Calculated properties

1. Na2Mn2Nb4O13 (space group C2/m, No. 12): DFT (r2SCAN) maximum atom-resolved spin moment 4.490 μB
2. Ba2Sr2Mn2O7 (space group P21/c, No. 14): DFT (r2SCAN) maximum atom-resolved spin moment 3.630 μB
3. Ba2Mn2OSe2F2 (space group I4/mmm, No. 139), ferromagnetic (101) planes stacked antiferromagnetically: LDA+U maximum atom-resolved spin moment 4.451 μB
4. K3VSi2O7 (space group Cmcm, No. 63): DFT (r2SCAN) maximum atom-resolved spin moment 1.900 μB
5. PbNdZnTaO6 (space group F-43m, No. 216), at a pressure of 5 GPa: DFT (PBE) maximum atom-resolved spin moment 2.974 μB
6. Cu2MnV3O8 (space group P31c, No. 159): PBE+U maximum atom-resolved spin moment 4.580 μB
7. RbK2Mn3F9 (space group P63/mmc, No. 194): PBE+U maximum atom-resolved spin moment 4.660 μB
8. Eu2Re3Ru (space group P63/mmc): PBE+U maximum atom-resolved spin moment 6.630 μB
9. Mn6Pd7Al13 (space group R-3, No. 148): DFT (PBE) maximum atom-resolved spin moment 2.800 μB
10. HgCoMn4O8 (space group F-43m, No. 216): PBE+U maximum atom-resolved spin moment 4.080 μB
11. K2AgNiF6 (space group Fm-3m): PBE+U maximum atom-resolved spin moment 1.740 μB
12. NbMo2ReS8 (space group P-6m2, No. 187), (0001)-plane biaxial strain: +1.6%, cell clamped out of plane: PBE+D3(BJ) (remark: doubtful) maximum atom-resolved spin moment 0.403 μB
13. MnZnTe2 (space group Cm, No. 8), (010) biaxial strain, ε = +0.75%: rev-vdW-DF2+U maximum atom-resolved spin moment 4.531 μB
14. ZrVF6 (space group I4/mmm, No. 139): PW91 maximum atom-resolved spin moment 2.465 μB
15. TiVO4 (space group P21/m, No. 11), (100) biaxial strain, ε = -1.5%: DFT (PBE) maximum atom-resolved spin moment 0.930 μB, strain energy 3.976 meV atom⁻¹, average in-plane stress (tensile positive) -2.462 GPa
16. Cs2NaFeF6 (space group Fm-3m): hybrid DFT (HSE06) maximum atom-resolved spin moment 4.331 μB
17. Cs2Mn3SiF12 (space group R-3m, No. 166): DFT (r2SCAN) maximum atom-resolved spin moment 4.620 μB
18. Ta3NbV4O20 (space group Pm, No. 6): PBE+U maximum atom-resolved spin moment 0.000 μB
19. Li3VRuO5 (space group P-1): DFT (r2SCAN) maximum atom-resolved spin moment 1.640 μB
20. Rb2InNiF6 (space group Fm-3m, No. 225): DFT (r2SCAN) maximum atom-resolved spin moment 1.620 μB
21. BaMoP2O8 (space group C2/m, No. 12), (001)-plane biaxial strain: +2%, cell clamped out of plane: DFT (PBEsol) maximum atom-resolved spin moment 1.664 μB, strain energy 5.519 meV atom⁻¹, average in-plane stress (tensile positive) 3.469 GPa [lab value: unstrained BaMoP2O8 (monoclinic yavapaiite-type, C2/m): ordered moment = 1.42 μB (for Mo, 1.5 K, neutron powder diffraction)]
22. Mn2STe (space group P-6m2, No. 187): DFT (PBE) maximum atom-resolved spin moment 3.927 μB
23. Sr3VO4F (space group I4/mcm, No. 140): PBE+U maximum atom-resolved spin moment 1.820 μB
24. Sc2FeSi2 (space group C2/m, No. 12): DFT (PBE) maximum atom-resolved spin moment 0.000 μB